{"compound": "In2PSb", "space_group": "R3m", "method": "GGA-PBEsol", "remark": "without LO-TO splitting", "highest zone-center phonon frequency [cm⁻¹]": 293}
{"compound": "zinc-blende SeZn", "system": "ε_[001] = -2.4%, uniaxial", "expt.": "unstrained SeZn (F-43m): electron mobility = 600 cm²/(V s) (295 K); unstrained SeZn (zincblende, F-43m): hole mobility = 28 cm²/(V s) (300 K, intrinsic)", "method": "PBEsol on HSE06 bands+SOC", "electron mobility at 300 K (mean over directions) [cm²/(V s)]": 809.5, "electron mobility at 300 K (along the stress) [cm²/(V s)]": 811.6, "electron mobility at 300 K (across the stress, on average) [cm²/(V s)]": 808.4, "hole mobility at 300 K (mean over directions) [cm²/(V s)]": 99.98, "hole mobility at 300 K (along the stress) [cm²/(V s)]": 129.0, "hole mobility at 300 K (across the stress, on average) [cm²/(V s)]": 85.47}